Simulation summary

crystal; space group; system; method; remark; result; observed
Nb6Mo5Co (001) surface; Immm; 13.5-Å-thick slab; DFT (PBEsol); -; work function 4.67 eV; -
Ir2ZnAl (110) surface; Fm-3m; 8.5-Å-thick slab; optB88-vdW; -; work function 4.91 eV; -
Ca2CdSb2; Pnma; (010) surface, 4.6 Å film; r2SCAN meta-GGA; -; electron affinity 3.22 eV; -
ordered PtGe0.5Si0.5 (100) surface; Pmc21; 9.1-Å-thick slab; r2SCAN meta-GGA; -; "mean distance to the nearest neighbour 2.408 Å; distance between the film's outermost nuclei 7.636 Å; shortest distance between two atoms 2.339 Å"; -
Sr3SeTe2 (001) surface; Immm; 20.6-Å-thick slab; HSE06 hybrid DFT; -; calculated band gap 2.12 eV; -
Ba2SrAg (100) surface; Pnma; 8.5-Å-thick slab; HSE06 hybrid DFT; -; work function 2.22 eV; -
ordered Ga0.4Al0.6N (110) surface; I4/mmm; 8.2-Å-thick slab; DFT-LDA; -; ionization energy 4.76 eV; -
TiNb2Ge6; C222; Sb dopant on a Ge site (next to 5 Ge, 2 Nb and 3 Ti), 1 in every 24 substituted; HISS; -; density of states within about 0.4 eV of the Fermi level 0.255 states/eV per atom; -
WP2; Cmc21; Cu substituting for W, 1 in 12; SevenNet-0 (machine-learned potential); -; substitution energy 1.69 eV; -
TiAl7; C2/m; -; r2SCAN meta-GGA; -; density of states within about 0.4 eV of the Fermi level 0.463 states/eV per atom; -
Zr2CoPt; Pmc21; -; SG4; -; density of states within about 0.4 eV of the Fermi level 0.789 states/eV per atom; -
SrMgAgSn2 (100) surface; I-4m2; 13.8-Å-thick slab; r2SCAN meta-GGA; -; work function 3.59 eV; -
In3BiTe4 (100) surface; I4/mmm; 15.6-Å-thick slab; HISS; -; density of states within about 0.2 eV of the Fermi level 0.436 states/eV per atom; -
Ti2Mo2Ru; I4/mmm; (110) surface, 8.7 Å film; rMS-RPBEl; -; density of states within about 0.2 eV of the Fermi level 0.723 states/eV per atom; -
In3AlN3As; Pm; neutral In-on-Al antisite defect, 32-site supercell; r2SCAN meta-GGA; -; density of states within about 0.4 eV of the Fermi level 0.124 states/eV per atom; -
Ca3YZr2N6 (010) surface; C2/m; 15.1-Å-thick slab; r2SCAN meta-GGA; -; "mean distance to the nearest neighbour 2.245 Å; distance between the film's outermost nuclei 13.64 Å; shortest distance between two atoms 2.050 Å"; -
WRuGe2; Fm-3m; (110) surface, 6.5 Å film; HSE06 hybrid DFT; -; calculated band gap 0.00 eV; -
Zn2PN3; Cmc21; -; M11; -; "calculated widest gap near the Fermi level 9.981 eV; calculated gap between filled and empty levels 9.981 eV"; band gap = 3.8 eV (powder, 295 K, diffuse reflectance)
Ga8S8Te3Se; Pmm2; -; PET-OMat-S (machine-learned potential); -; "transverse speed of sound in a polycrystal 2.136 km/s; elastic Debye temperature 235.0 K"; -
InAlPSb; P21/m; -; MS0; -; density of states within about 0.4 eV of the Fermi level 0.294 states/eV per atom; -
ScFeC2 (100) surface; P4/nmm; 9.9-Å-thick slab; DFT-LDA; doubtful; work function 4.10 eV; -
Ag5ZnIn; P4/mmm; Mg dopant on an In site, 1 in every 4 substituted; DFT (PBEsol); -; substitution energy -0.44 eV; -
CaAl2Te4; Cccm; Se dopant on a Te site (site 2 of 2), 1 in every 16 substituted; DFT (PBEsol); -; substitution energy -0.66 eV; -
M-type GdTaO4; C2/c; N substituting for O (3-fold site), 1 in 16; r2SCAN meta-GGA; -; "net spin moment of the cell 29 μB; largest spin moment on one atom 6.753 μB"; -